Calculated properties

| Formula | Space group | System | Method | Remark | Result | measured |
|---|---|---|---|---|---|---|
| In2ScYN4 | Fmmm, no. 69 | - | PBE | - | density 6.629 g/cc; mean distance to the closest neighbouring atom 2.321 angstrom; unit-cell edge length a 6.664 angstrom; lattice parameter b 9.543 angstrom; cell parameter along the c axis 13.22 angstrom | - |
| HfTiO4 | R-3m | - | GW (G₀W₀@PBE) | - | theoretical E_gap 2.91 eV | HfTiO4 (orthorhombic, Pbcn): optical gap 3.42 eV (nanostructure, nanocrystalline sputtered film, allowed indirect transition, optical transmission) |
| AgCd2GaS4 | Pmn21 | - | PBEsol | - | conduction-band effective mass 0.13 m_0 | - |
| MnInO2 | Pna2_1, no. 33 | - | r²SCAN | - | total magnetic moment per atom 0.00 μ_B/atom | - |
| In2Sc5N7 | C2/m, no. 12 | - | PW91 | doubtful | hole effective mass m_h* harmonically averaged over directions 0.660 m_0 | - |
| ordered W0.25Mo0.75S2 | Pmm2, no. 25 | +0.8% biaxial strain in the (001) plane | HSE06@PBE | - | theoretical direct band gap 1.965 eV | - |
| europium(II) oxide | R3m, no. 160 | - | r²SCAN | not the ground state | maximum atom-resolved spin moment 6.435 μB | EuO (rock salt, Fm-3m): ordered moment 6.9 μB (for Eu) |
| Zn2SiGeSb4 | Pc, no. 7 | - | MACE-MPA-0 (machine-learned potential) | - | frequency of the lowest Γ-point optical mode (negative values denote imaginary frequencies) 36.93 1/cm | - |
| Ga2NP | P3m1, no. 156 | - | MACE-MPA-0 (machine-learned potential) | - | incompressibility 67 GPa | - |
| TaHfN2 | P-6m2, no. 187 | - | r²SCAN | - | average volume per atom 11.0 A^3/atom | - |
| CuNaSe | P4/nmm, no. 129 | +2.4% biaxial strain in the (110) plane | PBE | without LO-TO splitting | highest optical phonon frequency at Γ 187 1/cm | - |
| Hg6Si2O7 | C2/m | +1.6% uniaxial strain along [100] | PBE+D3(BJ) | - | unit-cell edge length a 12.12 angstrom; lattice parameter b 7.535 angstrom; cell parameter along the c axis 6.152 angstrom; density 8.794 g/cc; mean distance to the closest neighbouring atom 1.866 angstrom; minimum first-shell distance around Si 1.635 angstrom | Hg6Si2O7 (C2/m): a = 11.725, b = 7.698, c = 5.967 Å (Guinier X-ray powder diffraction, on the paper's own axes); unstrained Hg6Si2O7 (edgarbaileyite, C2/m): density 9.13 g/cm³ (X-ray density) |
| ordered Si0.5Ge0.5 | P3m1, no. 156 | +3.6% biaxial strain in the (0001) plane, other dimensions held | PET-OMAD-S (machine-learned potential) | - | E(ε) − E(0) 30.04 meV atom⁻¹; average in-plane stress (tensile positive) 5.831 GPa | - |
| Li2AuTi | P4/mmm, no. 123 | - | PBE | - | total magnetic moment per atom 0.40 μ_B/atom | - |
| SnHfS3Se | P3m1, no. 156 | - | PBE0@PBE | - | theoretical E_gap 1.86 eV | - |
| L12 Fe3Ni | Pm-3m | - | PBEsol | - | elastic-constant Debye temperature T_D 503.7 K | - |
| Fe2KSe2 | I4/mmm, no. 139 | at 1.5 GPa | PBE | doubtful | theoretical E_gap 0.00 eV | - |
| Co21Pt2B6 | Fm-3m, no. 225 | - | PBEsol | - | electronic DOS in a window of about ±0.4 eV centered on the Fermi energy 1.158 states/eV per atom; spin polarization near the Fermi level -52.99 %; maximum atom-resolved spin moment 1.715 μB | - |
| Sn2NiCu2Ag3 | Amm2, no. 38 | - | LDA | - | theoretical E_gap 0.00 eV | - |
| CuAgCl2 | P3m1, no. 156 | at 2 GPa | HSEsol | - | theoretical direct band gap 1.937 eV | - |
| LaLuO3 | P21/m | - | PBEsol | - | average volume per atom 14.2 A^3/atom | - |
| SnHfSe4 | P4/mmm, no. 123 | at 1 GPa | PW91 | - | electronic DOS in a window of about ±0.2 eV centered on the Fermi energy 0.563 states/eV per atom | - |
| 1T-PdSe2 | P-3m1 | - | rev-vdW-DF2 | - | bulk resistivity × MFP, basal plane 12.88 10⁻¹⁶ Ω m² | - |
| TiSc3N4 | Pm-3m, no. 221 | +2% uniaxial strain along [111] | PBEsol | - | average volume per atom 10.7 A^3/atom | - |
| Ge3Si | P-4m2 | +0.75% uniaxial strain along [100] | PET-OMat-S (machine-learned potential) | - | average volume per atom 23.0 A^3/atom | - |
| WMoTe4 | - | sheet, +1.6% biaxial strain in its plane | r²SCAN | - | mean distance to the closest neighbouring atom 2.738 angstrom; vertical height h between the lowest and highest atoms 3.546 angstrom; minimum first-shell distance around W 2.736 angstrom; maximum distance from W to its first-shell neighbors 2.740 angstrom | - |
| Zn5MgO6 | R3, no. 146 | -1% biaxial strain in the (0001) plane | PBEsol | - | strain component in the direction normal to (0001) 1.016 % | - |
| A15 vanadium-gallium | - | - | r²SCAN | - | ΔH_f -0.22 eV per atom | - |
| hexagonal yttrium orthoaluminate | P6_3/mmc, no. 194 | +1.5% biaxial strain in the (11-20) plane | PBE0@PBE | - | theoretical E_gap 5.88 eV | - |
| ordered Sn0.2Ge0.1Si0.7 | Cm, no. 8 | +1% biaxial strain in the (010) plane | PBE | - | E(ε) − E(0) 2.277 meV atom⁻¹; average in-plane stress (tensile positive) 1.584 GPa | - |
| WZ indium(III) arsenide | - | - | SevenNet-0 (machine-learned potential) | - | frequency of the lowest Γ-point optical mode (negative values denote imaginary frequencies) 43.98 1/cm | - |
| LaSc2N3 | P-3m1 | - | PBEsol | - | average volume per atom 13.2 A^3/atom | - |